Calculated properties

Experiment gives CsCuCl3 (P6122) a volume of 26.94 Å³/atom (diffraction). When orthorhombic cesium trichlorocuprate(II) in Pbcn is calculated with r2SCAN meta-GGA, the volume is 28 Å^3/atom.